First-principles data

When tetragonal NaTbO2 (I4_1/amd, no. 141) is calculated with HSE06, the largest local spin magnetic moment μ_spin is 5.882 μB.
When monoclinic CdMnS2 (Cm, no. 8) is calculated with PBEsol, the largest local spin magnetic moment μ_spin is 4.088 μB.
We ran r²SCAN on FeIn2S4 (I-4) (-0.5% biaxial strain in the (110) plane) and found that its largest local spin magnetic moment μ_spin is 3.414 μB, its elastic strain energy is 0.365 meV per atom and its average in-plane stress (tensile positive) is -0.398 GPa.
We ran HSE06 on orthorhombic RhFeBi2O8 (Cmmm, no. 65) and found that its largest local spin magnetic moment μ_spin is 4.222 μB.
When tetragonal UNCl (P4/nmm, no. 129) (+1% uniaxial strain along [001]) is calculated with PBEsol, the largest local spin magnetic moment μ_spin is 1.547 μB, the elastic strain energy is 0.112 meV per atom and the tension-positive uniaxial stress is 0.353 GPa.
We ran HSE06 on rhombohedral InCoF6 (R-3, no. 148) and found that its largest local spin magnetic moment μ_spin is 3.335 μB.
We ran r²SCAN on rhombohedral BaVF6 (R-3, no. 148) and found that its largest local spin magnetic moment μ_spin is 0.804 μB.
When trigonal KCoGaF6 (P312, no. 149) is calculated with r²SCAN, the largest local spin magnetic moment μ_spin is 2.746 μB.
When tetragonal Rb2MoOCl5 (I4mm, no. 107) (+2% biaxial strain in the (110) plane) is calculated with HSE06, the largest local spin magnetic moment μ_spin is 0.388 μB.
When monoclinic HgMnF6 (C2/m, no. 12) is calculated with HSE06, the largest local spin magnetic moment μ_spin is 2.893 μB.
We ran r²SCAN on hexagonal VSe (P6_3/mmc, no. 194) (+2% biaxial strain in the (0001) plane, other dimensions held) (remark: not the ground state) and found that its largest local spin magnetic moment μ_spin is 2.744 μB, its elastic strain energy is 8.796 meV per atom and its average in-plane stress (tensile positive) is 3.546 GPa.
We ran mTASK on rutile CuF2 (P4_2/mnm, no. 136) (remark: not the ground state) and found that its largest local spin magnetic moment μ_spin is 0.781 μB. Experiment gives CuF2 (monoclinic distorted rutile, P21/c) an ordered moment of 0.75 μB (for Cu, neutron powder diffraction).
We ran r2SCANh on monoclinic CaCoS2O8 (C2/m, no. 12) (+1% uniaxial strain along [100]) and found that its largest local spin magnetic moment μ_spin is 2.774 μB.
When cubic Cs2CrBr6 (Fm-3m, no. 225) (+3% uniaxial strain along [110], other dimensions held) is calculated with HSE06, the largest local spin magnetic moment μ_spin is 3.051 μB.
When monoclinic Sr2CoB2O6 (C2/m, no. 12) is calculated with WC, the largest local spin magnetic moment μ_spin is 2.545 μB.
We ran SCAN on trigonal KMoOsO6 (P312, no. 149) (on the lattice of KCrOsO6) and found that its largest local spin magnetic moment μ_spin is 2.016 μB.